BaSrTi2O6 (P4mm), +1.6% biaxial strain in the (001) plane by rigid-ion Morse (force field) (remark: doubtful) => V/N 12.6 A^3/atom
copper monoxide (P42/mmc), (001) in-plane biaxial strain of +1.6% by PBE => V/N 11.6 A^3/atom [observed: unstrained CuO (C2/c): volume 10.11 Å³/atom (diffraction)]
ScTaIn2As2 (F222), +2.25% biaxial strain in the (001) plane by PBEsol => V/N 19.5 A^3/atom
ordered Zr0.5Ti0.5Sn (Pmn21), (010) in-plane biaxial strain of -2.25% by LDA => V/N 20.4 A^3/atom
LiAlNCl (R3m) by PBE+D3(BJ) => V/N 11.9 A^3/atom
Si3As4 (P63/m) by PW91 => V/N 25.5 A^3/atom
zinc-blende titanium(IV) carbide by r2SCAN => V/N 13.2 A^3/atom [observed: TiC (Fm-3m): volume 10.13 Å³/atom (diffraction)]
IrPdSi2 (Pmn21), (001) in-plane biaxial strain of +1.5% by PBE => V/N 15.0 A^3/atom
HfZrNiAl (F-43m) by PBE => V/N 17.6 A^3/atom
Sr2RuNbO6 (C2/m), +2% [010] uniaxial strain by PBEsol => V/N 12.5 A^3/atom
epsilon-Cu3Sn (Pmmn), (001) in-plane biaxial strain of +2.4% by PBEsol => V/N 14.1 A^3/atom [observed: unstrained Cu3Sn (Pmmn): volume 14.05 Å³/atom (diffraction)]
platinum diantimonide (P-3m1) by PBEsol => V/N 23.2 A^3/atom [observed: PtSb2 (Pa-3): volume 22.28 Å³/atom (diffraction)]
TaNbO5 (P2/m) by MACE-MPA-0 (machine-learned potential) => V/N 17.5 A^3/atom
ordered W0.5Mo0.5 (Cmme), (010) in-plane biaxial strain of -1% by EAM (force field) => V/N 15.6 A^3/atom
NaLi2CuTiSe4 (P-42m) by PBE => V/N 25.3 A^3/atom
LuAl3O6 (R3), -0.8% [1-100] uniaxial strain by PBE => V/N 9.8 A^3/atom